With r2SCAN+rVV10, we obtain for orthorhombic SrFe2OS2 in Pmmn, orthorhombic a volume of 18 Å³ per atom.
With r2SCAN+rVV10, we obtain for tetragonal K2MgCd3Bi4 in P-4m2, tetragonal a volume of 32 Å³ per atom.
With r2SCAN, we obtain for Rb2YbZnF6 in Fm-3m a volume of 16 Å³ per atom.
Calculations on LiAsN2 in Pna21 with r2SCAN yield a volume of 11 Å³ per atom.
Calculations on rhombohedral YOF with r2SCAN+rVV10 yield a volume of 13 Å³ per atom. Experimentally, it has a volume of 13.10 Å³/atom (diffraction).
Calculations on orthorhombic Ta2NbSiB in Cmmm, orthorhombic with PBE yield a volume of 14 Å³ per atom.
Calculations on Ge4As2Te7 in R3m with r2SCAN+D4 yield a volume of 27 Å³ per atom.
Calculations on rhombohedral YSn2IF6 in R-3m, rhombohedral with HSE06 yield a volume of 24 Å³ per atom.